Computed values

When Li3NiCoMnO6 (C2) is calculated with HSE06 (remark: the highest of several in any direction), the LO phonon frequency at Γ is 715 1/cm.
We ran PBE on SnF4 (I4/mmm) and found that its unit-cell parameter a is 4.161 angstrom and its c lattice constant is 8.859 angstrom. In experiments on it, a = 4.048, c = 7.93 Å (SnF4 type).
When CsInCl3 (I4/m) is calculated with RPBE, the calculated bandgap energy is 2.1 eV. Experiment gives CsInCl3 (I4/m) an optical gap of 2.9 eV (charge-ordered distorted double perovskite, 300 K, optical absorbance in diamond anvil cell).
We ran r2SCANh on natrotantite (Na2Ta4O11) (on the r2SCAN structure) and found that its calculated bandgap energy is 4.8 eV. Measurements on it find a band gap of 4.1 eV (powder, UV-vis diffuse reflectance).